Calculated properties

AlB<sub>4</sub>N<sub>5</sub> [R3m] by r2SCAN+rVV10 -> hole mass (harmonic mean over directions) 0.929 m_e
ordered Sr<sub>0.5</sub>Ca<sub>0.5</sub>In<sub>2</sub>O<sub>4</sub> [F-43m], on the lattice of SrCaSc4O8 by r2SCAN0 -> calculated smallest direct gap 4.870 eV
Al4PAsSb2 [R3m] by r²SCAN -> lowest optical phonon at the zone centre (negative if imaginary) 47.38 cm⁻¹
RbLiCdO<sub>2</sub> [C2/m], +3% biaxial strain in the (001) plane by GGA-PBEsol -> energy relative to the unstrained cell 8.923 meV/atom, mean in-plane stress, positive in tension 2.883 GPa
As3Cu2PY2Zn2 [Cm] by PET-MAD-S 1.6 (machine-learned potential) -> volume 19.0 Å³ per atom
RuIrGe<sub>2</sub> [Pmc2<sub>1</sub>] by r²SCAN -> lattice constant a 3.080 Å, lattice constant b 6.561 Å, lattice constant c 5.894 Å, density 12.23 g/cm³, mean distance to the nearest neighbour 2.484 Å
InCu2Bi [Pmmn] by r²SCAN -> formation energy 0.06 eV per atom
YPdP [P63/mmc] by HISS -> calculated band gap 0.00 eV
SrCuAg [P-6m2] by GGA-PBEsol -> formation energy -0.11 eV per atom
Ba2Ca3Ge [R-3m] by HSE -> elastic constant C44 10.73 GPa, Poisson's ratio (Hill average) 0.336, longitudinal speed of sound in a polycrystal 2.875 km/s, transverse speed of sound in a polycrystal 1.430 km/s, elastic Debye temperature 138.2 K
Cs<sub>2</sub>KLaCl<sub>6</sub> [Fm-3m] by RS-DDH -> calculated smallest direct gap 8.232 eV
ordered In<sub>0.25</sub>Al<sub>0.75</sub>As<sub>0.25</sub>Sb<sub>0.75</sub> [R3m] by HSE -> calculated band gap 1.05 eV
V<sub>2</sub>Pt<sub>3</sub>Zn [P4/mmm] by HSE (remark: without LO-TO splitting) -> highest zone-center phonon 313 cm⁻¹
ScZr<sub>3</sub>C [Pm-3m] by PET-OMAD-S (machine-learned potential) -> bulk modulus 113 GPa
hexagonal Mn<sub>3</sub>Sn [P6<sub>3</sub>/mmc] by r²SCAN -> lowest optical phonon at the zone centre (negative if imaginary) 100.9 cm⁻¹
KGeSb [P3m1] by WC -> formation energy -0.30 eV per atom
La<sub>2</sub>CrCoO<sub>6</sub> [R-3] by HSE03 -> volume 11.7 Å³ per atom
Y<sub>3</sub>Cu [P4/mmm] by DFT-LDA -> formation energy -0.08 eV per atom
Sn<sub>2</sub>CGe [P3m1] by GGA-PBEsol (remark: without LO-TO splitting) -> highest zone-center phonon 551 cm⁻¹
GeSi5C6 [P3m1] by GGA-PBEsol -> calculated smallest direct gap 2.996 eV
ordered CaMgAu<sub>2</sub>Al<sub>0.5</sub>Ga<sub>0.5</sub> [C222], -4.5% biaxial strain in the (010) plane by r²SCAN (remark: doubtful) -> density of states within about 0.2 eV of the Fermi level 0.416 states/eV per atom
LaGaAl [Amm2] by r²SCAN -> phonon-limited resistivity at 300 K 42.6 μΩ cm
Ti3Zn2Ga [P4/mmm], +1.5% biaxial strain in the (001) plane, other dimensions held by r²SCAN (remark: without LO-TO splitting) -> highest zone-center phonon 246 cm⁻¹
Rb<sub>2</sub>KInI<sub>2</sub>Br<sub>2</sub> [P2/m] by GGA-PBEsol (remark: doubtful) -> electron effective mass 0.48 electron masses
CoNi<sub>2</sub>CuAl<sub>4</sub> [Pmmm] by r2SCAN+rVV10 -> density of states within about 0.2 eV of the Fermi level 0.461 states/eV per atom
CsSiS<sub>3</sub> [P-1], -0.75% uniaxial strain along [100] by r²SCAN -> longest distance from S to its first shell of neighbours 2.385 Å, mean transverse strain 0.275 %
SiC (carborundum) [P-6m2] by rev-vdW-DF2 -> volume 13.8 Å³ per atom; vs measured: SiC (R3m): volume = 10.33 Å³/atom (diffraction)
SrRu<sub>2</sub>SiP [I4mm] by GGA-PBEsol -> volume 17.3 Å³ per atom
CdNiC<sub>2</sub>O<sub>6</sub> [R-3], +2% biaxial strain in the (0001) plane, other dimensions held by r²SCAN (remark: doubtful: two programs disagree under PBEsol) -> energy relative to the unstrained cell 8.465 meV/atom
LaAlSi2 [P-3m1] by optPBE-vdW -> volume 22.0 Å³ per atom; vs measured: volume = 21.80 Å³/atom (diffraction)
MnSeTe [P3m1] by HSE -> density of states within about 0.2 eV of the Fermi level 0.300 states/eV per atom, spin polarisation near the Fermi level 68.78 %, largest spin moment on one atom 3.938 μB
La<sub>3</sub>AuIn<sub>2</sub> [P4/mmm] by GGA-PBEsol -> bulk modulus 58 GPa